Calculations on trigonal CdZnSSe (P3m1) with optB88-vdW yield a theoretical minimum direct band gap of 0.577 eV. In experiments on Cd0.5Zn0.5S0.5Se0.5 (wurtzite, P63mc), the band gap is 2.43 eV (film, 300 K, optical transmission). Calculations on orthorhombic ordered Sn₀.₅Si₀.₅O₂ (Cmmm) with HSEsol yield a theoretical minimum direct band gap of 3.535 eV. Calculations on orthorhombic ZrSi₂O₆ (C222) ((100) biaxial strain, ε = -1.5%) with HSE06@PBE yield a theoretical minimum direct band gap of 7.022 eV. Calculations on trigonal indium gallium aluminum phosphide (InGa₃Al₂P₆) (P3m1) with TPSS yield a theoretical minimum direct band gap of 1.082 eV. With DFT-PBE, we obtain for orthorhombic tungsten molybdenum oxide (W₂MoO₉) (Cmmm) ((100) biaxial strain, ε = -1.5%) a theoretical minimum direct band gap of 1.051 eV. With DFT (LDA), we obtain for w-aluminium nitride (+2.4% shear, axes [0001] and [112̄0]) a theoretical minimum direct band gap of 4.338 eV. In experiments on unstrained AlN (wurtzite, P63mc), the band gap is 6.2 eV (298 K). Calculations on rhombohedral sodium hydrogen fluoride (R3̄m) with HSE06@PBE yield a theoretical minimum direct band gap of 9.091 eV. Calculations on monoclinic GeHf₃O₈ (C2) with DFT-HSE06 yield a theoretical minimum direct band gap of 6.033 eV. Calculations on monoclinic ZrGe₂SiO₈ (C2) with HSE06@PBE yield a theoretical minimum direct band gap of 6.171 eV. With AM05, we obtain for orthorhombic ordered PbS₀.₅Se₀.₅ (Pmm2) a theoretical minimum direct band gap of 0.329 eV. In the lab, PbS0.5Se0.5 (alloy, Fm-3m) shows a band gap of 0.33 eV (300 K). Calculations on tetragonal ordered Sn₀.₁Si₀.₄Ge₀.₅ (I4̄m2) with DFT-PBE yield a theoretical minimum direct band gap of 0.272 eV. With DFT-HSE06, we obtain for rhombohedral ordered Ge₀.₇Si₀.₃ (R3m) (+3% uniaxial deformation along [0001]) a theoretical minimum direct band gap of 0.902 eV. With DFT-HSE06, we obtain for orthorhombic hafnium orthosilicate (Cmmm) (+2.4% (001) biaxial strain, out-of-plane dimension fixed) a theoretical minimum direct band gap of 3.298 eV. Calculations on HfZr3O8 (P-42m) (+2% biaxial strain in the (001) plane) with HSE06@PBE yield a theoretical minimum direct band gap of 5.846 eV. With HSEsol, we obtain for cubic trisodium arsenide (Fm3̄m) a theoretical minimum direct band gap of 0.815 eV. With HSE06@PBE, we obtain for tetragonal BaCa₂PAs (P4mm) ((100) biaxial strain, ε = -1.6%) a theoretical minimum direct band gap of 2.513 eV.